Simulation summary

Crystal & Symmetry & Functional & Remark & Result & observed \\
\hline
Cs$_{2}$KPaSe$_{4}$ & P2/m, #10 & r2SCAN+rVV10 & - & theoretical least direct gap 1.50 eV; theoretical band gap with spin-orbit coupling 1.12 eV & - \\
InGa$_{3}$O$_{6}$ & P-1, #2 & HSE & - & theoretical least direct gap 3.78 eV; theoretical band gap with spin-orbit coupling 3.76 eV & (In0.25Ga0.75)2O3 (alloy): band gap = 4.55 eV (PLD film); In0.5Ga1.5O3 (alloy, monoclinic beta-Ga2O3 type (dominant), C2/m): band gap = 4.55 eV (film) \\
Tl$_{2}$MnZr$_{2}$S$_{6}$ & C2/m, #12 & HSE & - & theoretical least direct gap 1.84 eV; theoretical band gap with spin-orbit coupling 1.71 eV & - \\
C6H9BrINO & P21/c & r2SCAN+rVV10 & - & theoretical least direct gap 3.90 eV; theoretical band gap with spin-orbit coupling 3.80 eV & - \\
Nb2Ni3Se8 & Pbam & r²SCAN & - & theoretical least direct gap 0.44 eV & - \\
CsPb(BF$_{4}$)Br$_{2}$ & P-4m2, #115 & HSE & - & theoretical least direct gap 3.97 eV; theoretical band gap with spin-orbit coupling 2.71 eV; theoretical least direct gap with spin-orbit coupling 2.94 eV & - \\
TlBaVO$_{4}$ & Pnma, #62 & HSE & - & theoretical least direct gap 4.90 eV; theoretical band gap with spin-orbit coupling 4.54 eV; theoretical least direct gap with spin-orbit coupling 4.76 eV & - \\
LiTlMnBr$_{6}$ & P312, #149 & HSE & - & theoretical least direct gap 1.29 eV; theoretical band gap with spin-orbit coupling 1.05 eV & - \\
CH$_{3}$O$_{3}$ & P2$_{1}$/c, #14 & HSE & - & theoretical least direct gap 5.16 eV; theoretical band gap with spin-orbit coupling 5.16 eV & - \\
NaLa$_{5}$S$_{8}$ & I-4, #82 & HSE & - & theoretical least direct gap 2.84 eV; theoretical band gap with spin-orbit coupling 2.79 eV & - \\
Cs2PrNpO6 & Fm-3m & r²SCAN & 4f levels left out & theoretical least direct gap 1.35 eV; theoretical band gap with spin-orbit coupling 0.87 eV; theoretical least direct gap with spin-orbit coupling 0.89 eV & - \\
RbPuSnI$_{6}$ & P312, #149 & HSE & - & theoretical least direct gap 2.44 eV & - \\